DFT results

crystal  symmetry  case  theory  remark  ω_max(Γ) [1/cm]  expt.
In4Se3S2  C2/m  -  MACE-MPA-0 (machine-learned potential)  without LO-TO splitting  227  -
BeCd2ZnSe4  R3m  on the lattice of BeCd2ZnS4  PBEsol  without LO-TO splitting  592  -
AgAuS  P2_1/m  -  r2SCAN+D3(BJ)  without LO-TO splitting  323  -
GeSbSe3  R3m  in the GeSbTe3 lattice  rVV10  without LO-TO splitting  178  -
ZrTaWMo  Pm  -  PET-OMat-S (machine-learned potential)  without LO-TO splitting  209  -
MgAg2SnSe4  I-42m  -0.5% equibiaxial strain in (100)  r²SCAN  without LO-TO splitting  280  -
CuZnInSe3  Cm  -  r²SCAN  doubtful; without LO-TO splitting  227  -
Li2HgSiSe2Te2  Fmm2  +2.4% [010]/[100] shear strain  PBEsol  without LO-TO splitting  401  -
HgBe3S2Te2  R3m  -  PBEsol  without LO-TO splitting  685  -
PdSe2Br6  P-1  P = 4 GPa  r2SCAN+D3(BJ)  without LO-TO splitting  289  -
YScAg4  C2/m  +0.5% equibiaxial strain in (010)  r²SCAN  without LO-TO splitting  218  -
SnGe  C2/m  -  PBEsol  without LO-TO splitting  258  -
ordered Mg0.4Cd0.6Se  R-3m  +3.6% [1-100]/[11-20] shear strain  r²SCAN  without LO-TO splitting  301  -
Sr3CaAu  Pm-3m  -  MACE-MPA-0 (machine-learned potential)  without LO-TO splitting  128  -
lithium niobite (LiNbO2)  -  +2% equibiaxial strain in (10-10)  r2SCAN+D3(BJ)-ATM  without LO-TO splitting  704  -
BaSi2  P4332  +0.5% uniaxial strain along [001]  HSE06  without LO-TO splitting  366  BaSi2 (orthorhombic, Pnma): highest zone-centre phonon = 486 cm⁻¹ (film, Raman microscopy)
strontium zinc oxide  R-3m  P = 3 GPa  PET-OMAD-S (machine-learned potential)  without LO-TO splitting  779  -
SrSbPO6  P312  on the lattice of SrSbAsO6  r²SCAN  without LO-TO splitting  734  -
ZnRh2In  Fm-3m  on the lattice of LiRh2In  PBEsol+D3(BJ)-ATM  without LO-TO splitting  230  -
CdZn6S7  R3m  -  Stillinger-Weber (force field)  without LO-TO splitting  466  -
ordered GeSe0.5Te0.5  Pmm2  -  PET-OMat-S (machine-learned potential)  without LO-TO splitting  167  -
SrMgS2O8  R-3  +1.5% equibiaxial strain in (0001)  MACE-MPA-0 (machine-learned potential)  without LO-TO splitting  1106  -
ZrTiNi2Ge4  P4mm  at 20 GPa  r²SCAN  without LO-TO splitting  327  -
In4GaAsP4  Imm2  -  PET-OMat-S (machine-learned potential)  without LO-TO splitting  327  -